Ga5AsSb4 (space group P4/mmm) / LAK (remark: doubtful: it includes the strain energy of another functional's geometry) / formation energy 0.4 eV atom⁻¹
TiPbLa2O6 (space group R-3, rhombohedral) / r²SCAN+rVV10 / formation energy -3.1 eV atom⁻¹
In2Al3N3Sb2 (space group Cm, monoclinic) / PET-OMAD-S (machine-learned potential) / formation energy -0.2 eV atom⁻¹
CdZn3S4 (space group P3m1) / LDA / formation energy -0.9 eV atom⁻¹
TiSiC2 (space group P3m1, trigonal) / LDA (remark: doubtful: it includes the strain energy of another functional's geometry) / formation energy -0.1 eV atom⁻¹
Rb2Sn2O3 (space group R-3m) / SevenNet-0 (machine-learned potential) / formation energy -1.5 eV atom⁻¹
α-Si3N4 (space group P31c) / PBE+D4 (remark: doubtful: it includes the strain energy of another functional's geometry) / formation energy -1.2 eV atom⁻¹ [measured: formation enthalpy = -828.7 kJ/mol, or -1.227 eV/atom (powder, 298.15 K, fluorine combustion calorimetry)]
ordered Hf0.5Zr0.5O2 (space group P21, monoclinic) / GGA-PBEsol / formation energy -3.6 eV atom⁻¹
PbSiGe2 (space group Pm, monoclinic), 67% unlike-species pairs, P1 ordering / PET-OMat-S (machine-learned potential) / formation energy 0.2 eV atom⁻¹
ordered GaP0.25Sb0.75 (space group Pmm2, orthorhombic) / PET-MAD-S 1.6 (machine-learned potential) / formation energy -0.3 eV atom⁻¹
Pb2ZrTiO6 (space group Fm-3m) / GGA-PBE / formation energy -2.4 eV atom⁻¹
AuPt (space group R-3m, rhombohedral) / LDA / formation energy 0.0 eV atom⁻¹
ordered W0.5Mo0.5Te2 (space group P-6m2, hexagonal) / rev-vdW-DF2 / formation energy -0.2 eV atom⁻¹
Pd2BaP2 (space group P4/mmm, tetragonal) / GGA-PBEsol / formation energy -0.8 eV atom⁻¹
AgNa2SbBr6 (space group Fm-3m, cubic) / SevenNet-l3i5 (machine-learned potential) / formation energy -0.9 eV atom⁻¹
In4PAsSb2 (space group I-4, tetragonal) / WC / formation energy -0.1 eV atom⁻¹
Ge3As4 (space group P63/m) / GGA-PBE (remark: doubtful: it includes the strain energy of another functional's geometry) / formation energy 0.2 eV atom⁻¹
GeSi3O8 (space group P321), P321 order with 50% unlike pairs / r²SCAN / formation energy -2.7 eV atom⁻¹
L10 FeNi (space group P4/mmm, tetragonal), P4/mmm before relaxation / GGA-PBEsol / formation energy -0.1 eV atom⁻¹
AlCoEr (space group Amm2, orthorhombic) / GGA-PBE / formation energy -0.4 eV atom⁻¹
VHf4CN4 (space group R3m, rhombohedral) / GGA-PBEsol / formation energy -1.6 eV atom⁻¹
In7P6As (space group Cm) / GGA-PBEsol / formation energy -0.2 eV atom⁻¹
Al2GaP2N (space group Imm2, orthorhombic) / PBE+D3(BJ) (remark: doubtful: it includes the strain energy of another functional's geometry) / formation energy -0.5 eV atom⁻¹
Al2LaN3 (space group P-3m1, trigonal) / GGA-PBEsol / formation energy -1.0 eV atom⁻¹